Q: What does PBEsol give for Bi2RuAlO6 (I4/m)?
A: The average DOS within approximately ±0.2 eV of the Fermi level is 0.472 states/eV per atom, the spin polarisation near the Fermi level is -76.91 % and the maximum local spin moment is 0.739 Bohr magnetons.

Task: estimate the PBE0 result for Sb2O3 (P-3m1).
Answer: calculated bandgap 1.71 eV
In the lab, Sb2O3 (phase not stated) shows a band gap of 4.2 eV.

Q: What does PBE+D3(BJ) give for 2H-tungsten(IV) selenide (P63/mmc) (biaxially strained by -1.5% in the (0001) plane)?
A: The strain energy is 6.864 meV atom⁻¹ and the average of the two in-plane principal stresses (tension taken as positive) is -3.715 GPa.

Q: What does LDA give for Ti4CN3 (Cmmm) (+1% biaxial strain in the (001) plane)?
A: The average DOS within approximately ±0.2 eV of the Fermi level is 0.344 states/eV per atom, the strain energy is 3.740 meV atom⁻¹ and the average of the two in-plane principal stresses (tension taken as positive) is 6.433 GPa.

Task: estimate the PBE0 result for NaNCO (R3m) (+2.4% axial strain along [0001] at fixed cross-section).
Answer: calculated bandgap 6.56 eV

Q: What does PBE give for YRe2Fe10 (Immm)?
A: The maximum local spin moment is 2.500 Bohr magnetons.

Task: estimate the LAK result for ordered In0.5Ga0.5N (P4/mmm) (lattice fixed to that of InScN2).
Answer: calculated bandgap 0.00 eV
In experiments on In0.5Ga0.5N (alloy, wurtzite, P63mc), the band gap is 1.75 eV (film, 295 K, optical absorption).

Q: What does r2SCAN+rVV10 give for ordered PbZr0.5Ti0.5O3 (P4mm) (biaxially strained by +1.2% in the (001) plane)?
A: The strain energy is 2.376 meV atom⁻¹ and the average of the two in-plane principal stresses (tension taken as positive) is 2.389 GPa.

Q: What does PBE+D3(BJ) give for Re2WTaTe8 (Pm)?
A: The formation enthalpy is -0.13 eV per atom.

Q: What does SevenNet-l3i5 (machine-learned potential) give for ordered Hf0.25Zr0.75Se2 (Cmmm) (remark: doubtful: it relaxed to a cell whose proportions differ from the given one's by over 8%)?
A: The average volume per atom is 23.6 A^3/atom.

Q: What does HSE06@PBE give for a sheet of ordered Sn0.5Ge0.5Se0.5Te0.5 (uniaxial strain ε_xx = +1%, x ∥ shortest lattice vector)?
A: The calculated bandgap is 0.99 eV.

Task: estimate the PBEsol result for CuInF4 (C2/m) (biaxially strained by -1.6% in the (001) plane) (remark: without LO-TO splitting).
Answer: ω_max(Γ) 455 cm⁻¹

Q: What does PET-OMat-S (machine-learned potential) give for ordered InP0.5As0.5 (P-4m2) (biaxially strained by +0.75% in the (001) plane)?
A: The lowest optical-branch frequency at the BZ center (negative for an imaginary mode) is 59.82 cm⁻¹.

Q: What does PBEsol give for Y3Sc4GaN8 (Pmmm) (ε_[100] = -2%, uniaxial)?
A: The lattice constant a is 3.199 angstrom, the unit-cell parameter b is 6.512 angstrom, the length of lattice vector c is 9.281 angstrom, the calculated density is 5.397 g cm⁻³, the average nearest-neighbor distance is 2.256 angstrom and the minimum first-shell distance around N is 2.200 angstrom.

Task: estimate the PBE result for magnesium germanium nitride (MgGeN2) (R3m).
Answer: average volume per atom 12.3 A^3/atom

Task: estimate the SevenNet-l3i5 (machine-learned potential) result for Ga4P2AsSb (Pmm2).
Answer: Debye temperature (elastic) 294.9 K

Q: What does HSE06 give for a sheet of chromium silicon tritelluride (CrSiTe3) (isotropic in-plane strain of +3%)?
A: The maximum local spin moment is 3.476 Bohr magnetons.

Q: What does PBEsol give for SnSi5 (Imm2) (remark: doubtful: the gap is so narrow that the bands may be inverted)?
A: The electron band mass is 0.26 m₀.

Q: What does r2SCAN give for Ta3GeSn2 (P3m1)?
A: The average volume per atom is 22.8 A^3/atom.

Q: What does AM05 give for GST-124 (GeSb2Te4) (I-4m2)?
A: The average volume per atom is 30.9 A^3/atom.

Q: What does r2SCAN+rVV10 give for a sheet of ScTeCl (-1% uniaxial strain along a shortest lattice vector)?
A: The calculated direct band gap is 2.426 eV.

Q: What does r2SCAN give for IrCoNi2Si4 (Pm) (+1.5% biaxial strain in the (001) plane)?
A: The average DOS within approximately ±0.2 eV of the Fermi level is 0.336 states/eV per atom.

Q: What does HSE06 give for Li2SbPO6 (R-3)?
A: The calculated direct band gap is 3.961 eV.

Q: What does PBEsol give for L12 ScGa3?
A: The average DOS within approximately ±0.2 eV of the Fermi level is 0.451 states/eV per atom and the average electron speed at the Fermi level is 5.987 10⁵ m/s.